Calculated properties

Q: What does TM give for Ca2Sr2SiGe [P-4m2] (at 1.5 GPa)?
A: The cell volume per atom is 31.9 Å^3/atom.

Task: estimate the SevenNet-0 (machine-learned potential) result for trigonal Al₂Ga₂NAs₃ [P3m1, #156].
Answer: formation energy from the elements -0.30 eV per atom

Q: What does DFT (PBEsol) give for monoclinic Ca₂LaNbO₆ [C2/m, #12]?
A: The cell volume per atom is 14.1 Å^3/atom.

Q: What does DFT (PBEsol) give for triclinic K₂Sn₄SeS₇ [P1, #1] ((010)-plane biaxial strain: +3%)?
A: The strain energy is 5.770 meV atom⁻¹ and the mean in-plane stress σ_∥ (positive = tensile) is 1.077 GPa.

Q: What does DFT (r2SCAN) give for tetragonal MgV₂O₄ [I4₁/amd, #141] (under 5 GPa)?
A: The volumetric change is -2.502 %.

Q: What does HSE03 give for orthorhombic SrCo₂O₃ [Cmmm, #65] (+3.38% shear deformation between [001] and [010]) (remark: doubtful)?
A: The maximum atom-resolved spin moment is 1.711 μB.

Q: What does DFT (PBEsol) give for PdSi2 [C2/m]?
A: The incompressibility is 142 GPa.

Q: What does hybrid DFT (HSE06) give for rhombohedral VCoNiSi₃ [R3m, #160] (+0.75% [11̄00] uniaxial strain)?
A: The onset of the high-absorption region (α ≥ 10/μm) is 1.533 eV, the optical reflectance for 589 nm light is 52.87 %, the refractive index at a wavelength of 589 nm is 4.800, the extinction coefficient κ (λ = 589 nm) is 2.665, the refractive index at a wavelength of 193 nm is 1.982 and the extinction coefficient κ (λ = 193 nm) is 2.648.

Q: What does DFT (r2SCAN) give for cubic Laves phase UIr₂ (remark: doubtful)?
A: The cell volume per atom is 17.8 Å^3/atom.
Measurements on it find a volume of 17.64 Å³/atom (diffraction).

Task: estimate the DFT (PBEsol) result for triclinic Ca₂MnN₃ [P1̄, #2].
Answer: magnetization M 0.00 μB per atom

Q: What does DFT (r2SCAN) give for tetragonal TiNb₂WCo₂ [I4mm, #107]?
A: The cell volume per atom is 14.7 Å^3/atom.

Task: estimate the DFT (r2SCAN) result for cubic TaPdCuIn [F4̄3m, #216].
Answer: incompressibility 174 GPa

Q: What does DFT (PBEsol) give for triclinic Nb₉S₈ [P1, #1]?
A: The computed band gap is 0.00 eV.

Task: estimate the PET-OMat-S (machine-learned potential) result for tetragonal Pd₆NiGa [P4/mmm, #123].
Answer: min. optical phonon freq. at Γ (imag. as negative) -25.78 cm^-1

Task: estimate the DFT (r2SCAN) result for MgCu2SiSe4 [Pmn21] (+4.5% biaxial strain in the (010) plane).
Answer: hole effective mass (harmonic mean over directions) 0.769 mₑ and mean in-plane stress σ_∥ (positive = tensile) 4.744 GPa

Q: What does SevenNet-0 (machine-learned potential) give for orthorhombic CaLa₃Se₄ [Cmmm, #65] (remark: without LO-TO splitting)?
A: The ω_max(Γ) is 167 cm^-1.

Q: What does DFT (PBEsol) give for monoclinic HfRu₂TiN₂ [Pm, #6]?
A: The formation energy from the elements is -0.71 eV per atom.

Task: estimate the r2SCAN+SOC result for trigonal V₅Mo₄ [P3̄m1, #164].
Answer: cell volume per atom 14.2 Å^3/atom

Task: estimate the MS2 result for tetragonal MnNiGa₂ [P4/mmm, #123].
Answer: density of states within about 0.2 eV of the Fermi energy 0.362 states/eV per atom, ⟨v_F⟩ 4.935 10⁵ m/s, spin polarization ratio near the Fermi energy -21.86 % and maximum atom-resolved spin moment 2.437 μB

Q: What does DFT (PBEsol) give for hexagonal tin [P6₃/mmc, #194]?
A: The cell volume per atom is 34.8 Å^3/atom.
As measured, Sn (I41/amd) has a volume of 27.06 Å³/atom (298 K, diffraction).

Task: estimate the DFT (PBEsol) result for monoclinic SnPb₂STe₂ [C2/m, #12] (C2/m-ordered) (remark: doubtful: it relaxed to a cell whose proportions differ from the given one's by over 8%).
Answer: cell volume per atom 30.0 Å^3/atom

Task: estimate the DFT (PBEsol) result for hexagonal Fe₂CoPt [P6̄m2, #187].
Answer: cell volume per atom 12.3 Å^3/atom

Q: What does DFT (LDA) give for cubic LiMgCoPb [F4̄3m, #216] (cell parameters taken from LiMgPtPb)?
A: The magnetization M is 0.18 μB per atom.

Task: estimate the rVV10 result for C6F6 [P21/c].
Answer: hole effective mass (harmonic mean over directions) 3.838 mₑ

Task: estimate the hybrid DFT (HSE06) result for Gd2Rh3Al [R-3m] (at 2.5 GPa).
Answer: density of states within about 0.2 eV of the Fermi energy 0.304 states/eV per atom, spin polarization ratio near the Fermi energy 18.54 % and maximum atom-resolved spin moment 7.117 μB

Task: estimate the HSE06+D3 result for bromoform (CHBr₃) [P6₃, #173] (remark: without LO-TO splitting).
Answer: ω_max(Γ) 3169 cm^-1

Task: estimate the N12-SX result for C40H60N2O6 [P-1].
Answer: computed smallest direct gap 1.765 eV
Experimentally, C40H60N2O6 (P-1) has an optical gap of 1.91 eV (film, optical absorption).

Task: estimate the r2SCAN+D3(BJ) result for monoclinic arsenic telluride (ε = +3% along [001], all other strain components zero).
Answer: computed smallest direct gap 0.640 eV
In experiments on unstrained As2Te3 (monoclinic, C2/m), the band gap is 1.0 eV (0 K).

Task: estimate the DFT (LDA) result for cubic Ir₇Hg [Fm3̄m, #225] ((111)-plane biaxial strain: -1.5%).
Answer: optical reflectance for 589 nm light 76.17 %, refractive index at a wavelength of 589 nm 2.357, extinction coefficient κ (λ = 589 nm) 5.318, refractive index at a wavelength of 193 nm 1.252 and extinction coefficient κ (λ = 193 nm) 1.760

Q: What does HSE06+D3 give for triclinic C₂H₇N₃O₂ [P1̄, #2] ((010) biaxial strain, ε_∥ = +2.4%, ε_⊥ = 0)?
A: The mean nearest-neighbour (NN) spacing is 1.126 Å, the shortest C–neighbor distance in the first coordination shell is 1.089 Å and the longest C–X distance (X = first-shell neighbor) is 1.096 Å.

Q: What does DFT (PBEsol) give for rhombohedral SbNi₂GaO₆ [R3, #146]?
A: The min. optical phonon freq. at Γ (imag. as negative) is 168.6 cm^-1.

Q: What does DFT (r2SCAN) give for LaTaO4 [P-4m2]?
A: The hole effective mass (harmonic mean over directions) is 6.765 mₑ.